- rutile SnO2, +2% biaxial (001) strain at constant perpendicular cell length: DFT (PBE) theoretical smallest direct gap 0.332 eV [measured: unstrained SnO2 (P42/mnm): band gap 3.6 eV (bulk)]
- BaSrZr2O6 (P4/mmm), +1% biaxial strain in the (001) plane: r2SCAN meta-GGA theoretical smallest direct gap 4.005 eV
- Sb2S2Te (I4_1md): HSE06@PBE theoretical smallest direct gap 1.548 eV
- Zn6S2Se3Te (P3m1): HSE06@PBE theoretical smallest direct gap 1.232 eV
- ScCl3 (R-3), ε_biax = +1.5% in the (0001) plane: DFT-LDA theoretical smallest direct gap 3.708 eV
- alpha-Ga2O3, ε_biax = +2% in the (0001) plane: HSE06@PBE theoretical smallest direct gap 4.070 eV [measured: unstrained Ga2O3 (corundum, R-3c): smallest direct gap 5.32 eV]
- 1T-PtS2, same cell size and shape as PtSe2: HSE06+SOC theoretical smallest direct gap 1.155 eV
- ordered Sn0.5Ge0.5Se0.5Te0.5 (Pm): GW (G₀W₀@PBE) theoretical smallest direct gap 0.824 eV
- TlBiCl4 (Cmmm): HSE06@PBE theoretical smallest direct gap 2.370 eV
- MgSc2S4 (Fd-3m), started as I41/amd: DFT (PBEsol) theoretical smallest direct gap 1.464 eV [measured: band gap 3.0 eV (powder, 300 K, optical)]
- CaZn2P2 (P-3m1), ε_biax = -1% in the (0001) plane: PBEsol0 theoretical smallest direct gap 2.562 eV
- ordered ZrS1.5Se0.5, nanosheet: DFT (PBE) theoretical smallest direct gap 0.886 eV
- InGaAs2 (P3m1), -1.5% biaxial strain in the (0001) plane: r²SCANh theoretical smallest direct gap 0.343 eV [measured: unstrained Ga0.5In0.5As (alloy, F-43m): band gap 0.75 eV]
- ordered GaSe0.5S0.5 (P6_3mc): r2SCAN meta-GGA theoretical smallest direct gap 1.683 eV
- Li2AgAl3O6 (C2/m), ε_biax = -0.8% in the (001) plane: PBE+D3(BJ) theoretical smallest direct gap 2.821 eV
- RbO3Br (R3m), same cell size and shape as CsO3Br: DFT (PBEsol) theoretical smallest direct gap 3.999 eV
- ordered Sr0.5Ca0.5SnO3 (Imm2): PBE0@PBE theoretical smallest direct gap 4.765 eV
- NaLaSn2O6 (Fm-3m), at 2.5 GPa: HSE06@PBE theoretical smallest direct gap 3.666 eV
- ZrSi5N8 (I-4), under uniaxial strain of -0.8% in the [100] direction: GFN1-xTB (tight binding) theoretical smallest direct gap 1.892 eV
- Ba2AlNbO6 (P4/mmm), on the lattice of Ba2FeNbO6: DFT-LDA theoretical smallest direct gap 0.894 eV
- ordered W0.5Mo0.5Te2 (Pmma): DFT-LDA theoretical smallest direct gap 0.840 eV
- Cd3Se2Te (P3m1), +1% biaxial strain in the (0001) plane: B3LYP theoretical smallest direct gap 1.162 eV
- Ba2BiTaO6 (I4/m): DFT (PBE) theoretical smallest direct gap 2.735 eV [measured: Ba2BiTaO6 (R-3): band gap 3.2 eV (film, 40 nm, optical absorption)]
- hexagonal La2O3 (P-3m1): DFT-LDA theoretical smallest direct gap 3.806 eV [measured: La2O3 (C-form, Ia-3): optical gap 5.6 eV (film, onset of strong absorption, UV absorption edge)]
- hexagonal-diamond Ge (P6_3/mmc), ε_biax = +1.2% in the (0001) plane: HSE06 hybrid DFT theoretical smallest direct gap 0.172 eV
- ordered Ga0.75Al0.25Sb0.25P0.25As0.5 (Pm), ε_biax = +0.75% in the (001) plane: PBE0@PBE theoretical smallest direct gap 1.867 eV
- vacancy-ordered double perovskite Cs2TeCl6 (Fm-3m), -1% biaxial strain in the (001) plane: r2SCAN meta-GGA theoretical smallest direct gap 3.061 eV
- SrSeO4 (F-43m), on the lattice of BaSeO4: HSE06@PBE theoretical smallest direct gap 4.729 eV
- Sb2Te3, nanosheet: HSE06 hybrid DFT (remark: doubtful) theoretical smallest direct gap 1.287 eV
- ordered Hf0.75Zr0.25O2 (P1), ε_biax = +0.75% in the (001) plane: DFT (PBE) theoretical smallest direct gap 4.300 eV
- La4ZrSi2O12 (R-3), ε_biax = -0.8% in the (0001) plane: HSE06@PBE theoretical smallest direct gap 6.292 eV
- wurtzite AlSb: PBE+D3(BJ) theoretical smallest direct gap 1.030 eV [measured: AlSb (phase not stated): smallest direct gap 2.3 eV (298 K, at zone centre)]